r²SCAN+U predicts that LiMoF4 (Pbcn, No. 60) has a maximum local moment m_max of 1.70 μB, a magnetic polarization J of 0.00 T and an energy by which FM order is favored over the best competing order of -1 meV per magnetic atom.
GGA-PBE predicts that Ruddlesden-Popper Eu2TiO4 has a maximum local moment m_max of 6.49 μB, a magnetic polarization J of 1.71 T, an unsigned degree of spin polarisation at EF of 90 % and an energy by which FM order is favored over the best competing order of 8 meV per magnetic atom.
r²SCAN+U predicts that MnCr2NbO8 (Imm2, No. 44) has a maximum local moment m_max of 2.70 μB, a magnetic polarization J of 0.77 T, an unsigned degree of spin polarisation at EF of 100 % and an energy by which FM order is favored over the best competing order of 4 meV per magnetic atom.
r²SCAN+rVV10 predicts that Cs2AgF4 (Cmce) (remark: the magnetic order is undecided) has a maximum local moment m_max of 0.56 μB, a magnetic polarization J of 0.08 T and an energy by which FM order is favored over the best competing order of 0.0 meV per magnetic atom. Experiment gives Cs2AgF4 (Cmce) a saturation moment per atom of 0.1286 μB (saturation magnetization).
r²SCAN gives Cs2LiRuO4 (Cmc21, No. 36) a maximum local moment m_max of 1.29 μB and a magnetic polarization J of 0.22 T.
r²SCAN predicts that Sc5As3P (P4/nmm, No. 129) (remark: the magnetic order is undecided) has a maximum local moment m_max of 0.34 μB and an unsigned degree of spin polarisation at EF of 12 %.
r²SCAN predicts that Tl3CrS4 (I-43m, No. 217) has a maximum local moment m_max of 1.27 μB, a magnetic polarization J of 0.05 T, an unsigned degree of spin polarisation at EF of 100 % and an energy by which FM order is favored over the best competing order of 2 meV per magnetic atom.
r²SCAN+rVV10 predicts that Cs3FeO3 (P21/m, No. 11) (remark: the magnetic order is undecided) has a maximum local moment m_max of 2.24 μB, a magnetic polarization J of 0.19 T and an energy by which FM order is favored over the best competing order of 0.0 meV per magnetic atom.
r²SCAN+U+rVV10 gives Ca2CrWO6 (P21/c) a maximum local moment m_max of 2.35 μB, a magnetic polarization J of 0.00 T and an energy by which FM order is favored over the best competing order of -34 meV per magnetic atom.
GGA-PBE predicts that NiFeCrO4 (Imma, No. 74) has a maximum local moment m_max of 3.30 μB, a magnetic polarization J of 0.00 T and an energy by which FM order is favored over the best competing order of -108 meV per magnetic atom. In experiments on NiFeCrO4 (spinel, Fd-3m), the saturation moment per atom is 0.086 μB.
r²SCAN predicts that Ti4Fe3Ir (Im-3m, No. 229) has a maximum local moment m_max of 1.89 μB, a magnetic polarization J of 0.17 T and an unsigned degree of spin polarisation at EF of 22 %.
r²SCAN+U predicts that dicalcium manganate (Cmce, No. 64) has a maximum local moment m_max of 2.49 μB, a magnetic polarization J of 0.00 T and an energy by which FM order is favored over the best competing order of -34 meV per magnetic atom. In the lab, Ca2MnO4 (K2NiF4 type) shows an ordered moment of 2 μB (for Mn, neutron diffraction).
r²SCAN+U gives NaCoF4 (P21/c) a maximum local moment m_max of 3.08 μB, a magnetic polarization J of 0.00 T and an energy by which FM order is favored over the best competing order of -46 meV per magnetic atom.
GGA-PBE gives NaCu2CrCl6 (R-3) a maximum local moment m_max of 2.74 μB, a magnetic polarization J of 0.15 T and an energy by which FM order is favored over the best competing order of 0.0 meV per magnetic atom.
r²SCAN predicts that Ni9H (I4/mmm, No. 139) (remark: the magnetic order is undecided) has a maximum local moment m_max of 0.84 μB, a magnetic polarization J of 0.74 T, an unsigned degree of spin polarisation at EF of 76 % and an energy by which FM order is favored over the best competing order of 2 meV per magnetic atom.
GGA-PBEsol predicts that MnFe4Al2Si (P4/mmm, No. 123) has a maximum local moment m_max of 2.04 μB, a magnetic polarization J of 0.00 T, an unsigned degree of spin polarisation at EF of 0.0 % and an energy by which FM order is favored over the best competing order of -51 meV per magnetic atom.